PET-MAD-S 1.6 (machine-learned potential) run on dhcp gold, +1.5% uniaxial strain parallel to [0001] finished: cell volume per atom = 18 Å3/atom; vs experimental value: unstrained Au (Fm-3m): volume = 16.88 Å³/atom (293 K, diffraction)
r²SCAN run on PdAuAg6 intermetallic (#123), (001)-plane biaxial strain: -2.4% finished: cell volume per atom = 17 Å3/atom
PET-MAD-S 1.6+D3(BJ) (machine-learned potential) run on FeSi-type osmium monosilicide (#198) (remark: without LO-TO splitting) finished: highest phonon wavenumber at q = 0 (without LO–TO splitting) = 469 1/cm
PET-OMat-S (machine-learned potential) run on InGaNAs (#25) finished: cell volume per atom = 19 Å3/atom